First-principles data

Crystal  Space group  Case  Method  Result  measured
W₃ReSi₈  P4/mmm, #123  -  r2SCAN  density 10.01 g/cm3; energy relative to competing phases 37 meV per atom; energy of cohesion 6.03 eV/atom; total density of states (TDOS) at E_F 0.17 per eV per atom  -
Rh₂TiAl  I4/mmm, #139  -  r2SCAN  net magnetic moment μ 0.0 μ_B/atom  -
SnP₂S₆  R3, #146  -  r2SCAN+rVV10  density 3.04 g/cm3; energy relative to competing phases -48 meV per atom; energy of cohesion 3.60 eV/atom  -
KAlMo₂O₈  P3̄m1, #164  -  r2SCAN  shear elastic modulus 30.9 GPa; E 75 GPa  -
TbMnSi  P4/nmm  -  r2SCAN  average volume per atom 19 A^3/atom  volume 19.09 Å³/atom (diffraction)
CaBi2  I41/amd  -  r2SCAN  ΔH_f -0.6 eV/atom  -
Ba₂MgF₆  P3̄m1, #164  -  r2SCAN0  calculated VBM–CBM gap 10.9 eV  -
Pb₆As₂S₁₁  P3̄, #147  -  r2SCAN  density 4.95 g/cm3; energy relative to competing phases 131 meV per atom; energy of cohesion 3.24 eV/atom  -
CsNaSiF₆  P4/nmm, #129  -  r2SCAN  average volume per atom 17 A^3/atom  -
Co₆Pt₂H  P3̄m1, #164  -  r2SCAN  ΔH_f -0.1 eV/atom  -
CaCl2-type PtO₂  -  no spin  r2SCAN  density 11.73 g/cm3; energy of cohesion 4.41 eV/atom  PtO2 (P-3m1): density 10.2 g/cm³
ErAu₃  Pm3̄m, #221  -  PBE  ΔH_f -0.6 eV/atom  -
KLi₂LuO₃  P3m1, #156  -  r2SCAN  net magnetic moment μ 0.0 μ_B/atom  -
V₂O₃F  Pc, #7  -  r2SCAN+U  average volume per atom 10 A^3/atom  -
TaReCo  Imma  -  PBE  density 16.07 g/cm3; energy relative to competing phases 105 meV per atom; energy of cohesion 7.19 eV/atom; total density of states (TDOS) at E_F 0.77 per eV per atom  -
MnPdAu  Imm2, #44  -  r2SCAN  max. atomic moment 4.15 μ_B; volume magnetization μ_0M 0.00 T; abs((N_↑ − N_↓)/(N_↑ + N_↓)) at E_F 0.0 %; lowest energy among non-FM spin configurations, referenced to FM -64 meV per magnetic atom  -